| Compound | Space group | Case | Functional | Volume [Å³/atom] | experiment |
|---|---|---|---|---|---|
| BCoFe | Ima2 | - | MACE-MPA-0 (machine-learned potential) | 8.8 | - |
| Cd3MgS6Zn2 | P3m1 | - | DFT (PBE) | 23.5 | - |
| As2BaMn2 | I4/mmm | (001) in-plane biaxial strain of +1% | DFT (PBEsol) | 21.2 | - |
| As2S3Sb2Te3 | Cm | - | DFT-LDA | 25.2 | - |
| Hf2N6Ti3Zr | Cm | - | rev-vdW-DF2 | 10.8 | - |
| delafossite CuLaO2 | R-3m | - | PBE+D3 | 18.3 | volume 18.10 Å³/atom (diffraction) |
| Ga5P2As3 | Cm | - | DFT (PBEsol) | 21.6 | - |
| TaW2ReSe8 | Pmm2 | +1.6% uniaxial strain along [001] | PBE+D3(BJ) | 20.0 | - |
| MoN2W | Pmc21 | (100) in-plane biaxial strain of -3% | r2SCAN meta-GGA | 9.7 | - |
| AsBr6Cs2Rb | Fm-3m | (001) in-plane biaxial strain of +1% | r2SCAN meta-GGA | 40.9 | - |
| Au6K4S5 | P31m | - | DFT (PBEsol) | 27.5 | Au6K4S5 (P-62c): volume 26.39 Å³/atom (diffraction) |
| Ag6As17Eu6 | I-43m | - | PBE+U | 24.6 | - |
| Al2LaLuO6 | Pm | - | SevenNet-0+D3(BJ) (machine-learned potential) | 12.1 | - |
| AlTaO4 | Cmmm | - | CHGNet 0.3.0 (machine-learned potential) | 10.5 | AlTaO4 (C2/m): volume 11.73 Å³/atom (diffraction) |
| KO6ScZr2 | Amm2 | - | DFT (PBE) | 14.4 | - |
| GeHfO8Zr2 | Amm2 | under 1.5 GPa | PET-OMat-S+D3(BJ) (machine-learned potential) | 11.0 | - |
| O6Pb2SnTi | P4mm | - | DFT (PBEsol) | 13.2 | - |
| Al2N5Sc3 | R-3m | (0001) in-plane biaxial strain of -1.5% | DFT (PBE) | 10.1 | - |
| C2NiY | Amm2 | (001) in-plane biaxial strain of -3% | PET-OMAD-S (machine-learned potential) | 11.4 | - |
| Sn | C2/m | under 0.5 GPa | DFT-LDA | 26.7 | Sn (I41/amd) at ambient pressure: volume 27.06 Å³/atom (298 K, diffraction) |
| CsCl-type AgF | - | (001) in-plane biaxial strain of +1% | DFT (PBE) | 14.1 | unstrained AgF (Fm-3m): volume 14.89 Å³/atom (diffraction) |
| O6SnSr2Ti | Amm2 | - | SevenNet-l3i5 (machine-learned potential) | 13.2 | - |
| AlN | - | - | DFT (PBE) | 10.6 | volume 10.43 Å³/atom (diffraction) |
| AuCu2Zr | Fm-3m | - | MACE-MPA-0 (machine-learned potential) | 15.8 | - |